Calculated properties

Formula & Space group & System & Method & Remark & Volume [Å³/atom] & expt. \\
\hline
HgMgSe$_{2}$ & P3m1 & - & RPBE & - & 29.9 & - \\
Mn$_{3}$Cu$_{3}$Sn$_{2}$ & P4mm & - & PBEsol & - & 13.9 & - \\
NbTi$_{2}$TaSi$_{4}$ & Pmmm & 16 GPa & PBEsol & - & 13.7 & - \\
CdZnPbO$_{4}$ & Pmma & - & PBE & - & 14.1 & - \\
In4P3As & Cm & +1.5% biaxial strain in the (001) plane & MACE-MPA-0 (machine-learned potential) & - & 27.8 & - \\
MnFeGa$_{4}$O$_{8}$ & F$\bar{4}$3m & 9 GPa & PBEsol & doubtful & 9.8 & - \\
YScGaN$_{3}$ & Imm2 & - & PET-OMat-S (machine-learned potential) & - & 12.2 & - \\
In$_{2}$ScAlO$_{6}$ & P4/mmm & - & PBE & - & 11.9 & - \\
Mg$_{3}$ZnO$_{4}$ & Cmmm & uniaxial strain ε = -2.4% along [010] & PBE & - & 9.7 & - \\
WReS$_{3}$Se & P3m1 & - & PBE+D3(BJ) & - & 17.6 & - \\
CdZnO$_{2}$ & P3m1 & - & SevenNet-0 (machine-learned potential) & - & 14.6 & - \\
CoPd & P$\bar{6}$m2 & uniaxial strain ε = -2.4% along [11$\bar{2}$0] & PBEsol & - & 12.6 & - \\
YScInN$_{3}$ & P3m1 & - & PBE & - & 13.1 & - \\
tetragonal zirconia & - & uniaxial strain ε = +1% along [110] & LDA & - & 10.8 & unstrained ZrO2 (P42/nmc): volume = 11.13 Å³/atom (diffraction) \\
CoNiSi$_{4}$ & P4/mmm & uniaxial strain ε = +1% along [001] & GFN1-xTB (tight binding) & - & 14.2 & - \\
Ta$_{3}$PtSi$_{4}$ & Pm & (001) in-plane biaxial strain of -1% & MACE-MPA-0 (machine-learned potential) & doubtful: it relaxed to a cell whose proportions differ from the given one's by over 8% & 15.3 & - \\
rock-salt TiC & Fm-3m & - & r2SCAN & - & 10.2 & volume = 10.13 Å³/atom (diffraction) \\
GaAl$_{2}$B$_{2}$N$_{5}$ & Cm & uniaxial strain ε = -1% along [001] & PBEsol & - & 8.6 & - \\
CdAl2SnO6 & P-3m1 & -0.75% biaxial strain in the (0001) plane & r²SCAN+D3(BJ) & - & 11.6 & - \\
Pt$_{3}$PdSi$_{4}$ & Pmc2$_{1}$ & uniaxial strain ε = -1.5% along [100] & PBEsol & - & 14.8 & - \\
SnGe$_{2}$Te$_{3}$ & P1 & - & PET-OMat-S (machine-learned potential) & - & 30.2 & - \\
rock-salt rubidium fluoride & - & - & PBE & - & 23.7 & volume = 22.43 Å³/atom (diffraction) \\
Ba$_{2}$ZrSnO$_{6}$ & P4/mmm & uniaxial strain ε = +1.5% along [001] & rigid-ion Morse (force field) & - & 14.6 & - \\
wurtzite aluminum nitride & P6$_{3}$mc & - & LDA & - & 10.1 & volume = 10.43 Å³/atom (diffraction) \\